DFT results

CaCdO2 (space group P4/mmm) was studied in vdW-DF-cx, where its lowest Γ-point phonon frequency excluding acoustic modes (imaginary reported as negative) equals 129.9 cm⁻¹.
Within GGA-PBEsol, O1 Te3 Zn4 (space group P4̄3m) (-1.5% biaxial strain parallel to (001)) is found to have a theoretical electronic band gap of 0.0 eV.
Experimentally, BiSeI (Pnma) has a formation enthalpy of -102.7 kJ/mol (powder, 298 K, EMF of concentration cells). bismuth selenoiodide (space group P6₃mc) was studied in rVV10, where its E_form equals -0.6 eV/atom.
Within GGA-PBEsol, C2 Ga2 Mo3 Ti1 (space group P3m1) is found to have a lowest Γ-point phonon frequency excluding acoustic modes (imaginary reported as negative) of 85.83 cm⁻¹, a ρab (phonon-limited, 300 K) of 23.57 micro-ohm cm, a c-axis resistivity due to electron-phonon scattering at 300 K of 242.0 micro-ohm cm, an electron-phonon interaction constant lambda of 0.777 and a mean free path le of conduction electrons at 300 K of 4.198 nm.
Within GGA-PBEsol, K1 Rb1 Se1 (space group P4/nmm) is found to have a cell volume per atom of 36 Å3/atom.
Within HSE, Hf1 Mo1 Rh1 Zr1 (space group P4mm) is found to have a N(E) within ~0.2 eV of EF of 0.608 states/eV per atom and an average electron speed at the Fermi level of 4.363 10⁵ m/s.
Ba2 S4 Sn1 (space group Ama2) was studied in DD-r2SCANH, where its theoretical electronic band gap equals 4.3 eV.
Ag2 Al2 Ga1 (space group P2/m) was studied in HSE, where its theoretical electronic band gap equals 0.0 eV.